Simulation summary

| formula | space group | system | observed | theory | calculated E_g [eV] |
|---|---|---|---|---|---|
| orthorhombic B2NP | Pmn2_1 | - | - | PBEsol | 0.19 |
| trigonal ordered InP0.5As0.5 | P3m1 | -2.4% isotropic strain within the (0001) plane | - | HSEsol | 0.73 |
| rhombohedral SiP | R-3m | - | SiP (Cmc21): band gap = 1.71 eV | rMGGAC | 0.94 |
| orthorhombic NiNb5 | Cmmm | P = 15 GPa | - | r2SCAN+rVV10 | 0.00 |
| TiZrSnSe6 | R3 | - | - | r²SCAN | 0.17 |
| rhombohedral MgGe2 | R-3m | - | - | HSE06 | 0.00 |
| tetragonal SnRh6Mo | P4/mmm | - | - | r2SCAN+SOC | 0.00 |
| In3SbSe2 | Fmmm | - | - | WC | 0.00 |
| rhombohedral ordered In0.25Al0.75As0.5Sb0.5 | R3m | lattice fixed to that of InAl3P2Sb2 | - | TASK | 1.70 |
| β-PtO2 | Pnnm | -4.5% [001] uniaxial strain | PtO2 (P-3m1): band gap = 1.8 eV (nanostructure, quoted from Jin et al.) | DD-r2SCANH | 1.49 |
| trigonal Al3Ga3P2Sb4 | P3m1 | - | - | GAM | 0.00 |
| rhombohedral ordered In0.75Al0.25As0.25Sb0.75 | R3m | - | - | HSE06 | 0.15 |